Computed values

ordered Mg0.75Zn0.25O (space group Pm-3m, No. 221), P = 10 GPa
functional: r²SCAN
atomic volume: 8.9 A^3/atom

Hg2AgBSe2S2 (space group Pmn21, No. 31)
functional: BEEF-vdW
atomic volume: 23.8 A^3/atom

wurtzite InSb, (0001) biaxial strain, ε = -1.5%
functional: PET-OMAD-S (machine-learned potential)
atomic volume: 33.9 A^3/atom
expt.: unstrained InSb (F-43m): volume = 34.12 Å³/atom (diffraction)

ZnMoN2 (space group P63/mmc), -0.75% biaxial strain in the (10-10) plane
functional: GGA-PBEsol
atomic volume: 9.5 A^3/atom